Task: estimate the DFT-PBE result for anti-Ruddlesden-Popper Ba$_4$Sb$_2$O [I4/mmm].
Answer: lattice constant a 5.285 Å, lattice constant c 18.42 Å, density 5.220 g/cm³ and mean distance to the nearest neighbour 3.040 Å
Experiment gives it a = 5.116, c = 17.946 Å (diffraction).

Q: What does DFT-PBE give for Zn3SSeTe [P3m1]?
A: The lattice constant a is 4.086 Å, the lattice constant c is 20.09 Å, the density is 4.969 g/cm³, the mean distance to the nearest neighbour is 2.466 Å, the shortest distance from Se to its first shell of neighbours is 2.471 Å and the longest distance from Se to its first shell of neighbours is 2.498 Å.

Q: What does DFT-PBEsol give for MnFePtPd [Pmmm] (at 2.5 GPa)?
A: The lattice constant a is 3.654 Å, the lattice constant b is 3.813 Å, the lattice constant c is 3.829 Å, the density is 12.83 g/cm³, the mean distance to the nearest neighbour is 2.641 Å and the shortest distance from Fe to its first shell of neighbours is 2.641 Å.

Q: What does DFT-PBEsol give for ordered Hf$_{0.5}$Zr$_{0.5}$N [P$\bar{3}$m1]?
A: The lattice constant a is 3.199 Å, the lattice constant c is 15.68 Å, the density is 10.67 g/cm³ and the mean distance to the nearest neighbour is 2.252 Å.